Within r²SCAN, tetragonal CdHgSTe (P4/mmm, no. 123) (under an applied pressure of 3 GPa) is found to have a volume of 23.6 A^3/atom. CaCu5-type LaCu5 (P6/mmm, no. 191) was studied in PBEsol, where its volume equals 15.2 A^3/atom. orthorhombic HfTaNb2N4 (Pmm2, no. 25) (-1.5% biaxial strain parallel to (001)) was studied in LDA, where its volume equals 10.3 A^3/atom. When K2TeCl6 (Fm-3m) is measured, the volume is 28.96 Å³/atom (diffraction). Within PBEsol, cubic potassium hexachlorotellurate is found to have a volume of 28.0 A^3/atom. When unstrained SiO2 (P3221) is measured, the volume is 12.54 Å³/atom (diffraction). Within Vashishta (force field), quartz (silicon dioxide) (P3_221, no. 154) (-1.2% biaxial strain parallel to (0001)) is found to have a volume of 12.4 A^3/atom. Experimentally, unstrained ZnO (P63mc) has a volume of 11.90 Å³/atom (293 K, diffraction). zinc-blende ZnO (-3% strain applied along the [111] axis) was studied in PBEsol, where its volume equals 11.7 A^3/atom. Experiment gives unstrained CuInSe2 (I-42d) a volume of 24.29 Å³/atom (diffraction). chalcopyrite copper indium diselenide (I-42d, no. 122) (+2.4% strain applied along the [110] axis) was studied in PBEsol, where its volume equals 24.3 A^3/atom. rhombohedral LaAgO2 (R-3m, no. 166) (under an applied pressure of 5 GPa) was studied in r2SCAN+D3(BJ), where its volume equals 18.3 A^3/atom. tetragonal InGa2P2Sb (I-4m2, no. 119) was studied in PET-OMat-S (machine-learned potential), where its volume equals 25.7 A^3/atom. L10 NiCu (+3% biaxial strain parallel to (100)) was studied in LDA, where its volume equals 10.9 A^3/atom. Within LDA, trigonal Sr2H3I (P-3m1, no. 164) is found to have a volume of 18.2 A^3/atom. Within PBE, rhombohedral Na2TaNbO6 (R3, no. 146) (+1.5% strain applied along the [0001] axis) is found to have a volume of 12.4 A^3/atom. Within PBE, orthorhombic HfW2TiO8 (Cmm2, no. 35) (-0.75% biaxial strain parallel to (001)) is found to have a volume of 11.6 A^3/atom. Experimentally, Sr2PdO3 (Immm) has a volume of 15.10 Å³/atom (diffraction). Within r²SCAN, orthorhombic Sr2PdO3 (Immm, no. 71) is found to have a volume of 15.2 A^3/atom. When Rb2MnTe2 (Ibam) is measured, the volume is 39.08 Å³/atom (diffraction). Within PBEsol, orthorhombic Rb2MnTe2 (Ibam, no. 72) is found to have a volume of 38.3 A^3/atom. Within PBEsol, monoclinic Ti3Ni3Al2 (Pm, no. 6) (-1% strain applied along the [001] axis) is found to have a volume of 13.2 A^3/atom. hexagonal WMo2N3 (P-6m2, no. 187) was studied in PET-OMat-S (machine-learned potential), where its volume equals 10.2 A^3/atom. When unstrained NiSi2 (Fm-3m) is measured, the volume is 13.17 Å³/atom (diffraction). fluorite-type nickel disilicide (+2.4% strain applied along the [001] axis) was studied in GFN1-xTB (tight binding), where its volume equals 15.0 A^3/atom. Within PBEsol, trigonal Ge3Sn (P-3m1, no. 164) (-1.6% biaxial strain parallel to (0001)) is found to have a volume of 25.0 A^3/atom. Within rev-vdW-DF2, cubic chromium diselenide (Pa-3, no. 205) is found to have a volume of 18.4 A^3/atom. Within MACE-MPA-0 (machine-learned potential), cubic double perovskite Sr2CdWO6 (Fm-3m) (at 2 GPa) is found to have a volume of 14.3 A^3/atom. Within r²SCAN, cubic Ge3Sb4 (Fd-3m, no. 227) is found to have a volume of 28.5 A^3/atom. Measurements on unstrained CsAu (Pm-3m) find a volume of 38.60 Å³/atom (293 K, diffraction). CsCl-type cesium auride (-1% strain applied along the [110] axis) was studied in PBE, where its volume equals 41.6 A^3/atom. monoclinic Ni4Si3Ge (Pm, no. 6) (+1% strain applied along the [100] axis) was studied in PET-MAD-S 1.6 (machine-learned potential), where its volume equals 12.3 A^3/atom.